Simulation summary

NiPdF8 (C2, no. 5); r2SCAN+rVV10; formation energy per atom: -1.51 eV/atom
magnesium ferrite (MgFe2O4) (C2221, no. 20); r2SCAN; formation energy per atom: -2.08 eV/atom; vs experiment: MgFe2O4 (Fd-3m): formation enthalpy = -341.4 kcal/mol, or -2.115 eV/atom (298 K)
tellurium dioxide (TeO2) (Pbcn, no. 60); r2SCAN+rVV10; formation energy per atom: -1.01 eV/atom; vs experiment: TeO2 (P41212): formation enthalpy = -322.7 kJ/mol
Th3SiC (Cmcm, no. 63); PBEsol; formation energy per atom: -0.43 eV/atom
BaLuHO2 (Imma, no. 74); r2SCAN; formation energy per atom: -2.64 eV/atom
calcium metavanadate (CaV2O6) (C2/m, no. 12); r2SCAN+rVV10; formation energy per atom: -2.84 eV/atom; vs experiment: formation enthalpy = -2329.3 kJ/mol (single crystal, 298 K)
HfMo2O6 (P21/c); r2SCAN; formation energy per atom: -2.64 eV/atom
TaCo2Ru (P4/mmm); r2SCAN; formation energy per atom: -0.15 eV/atom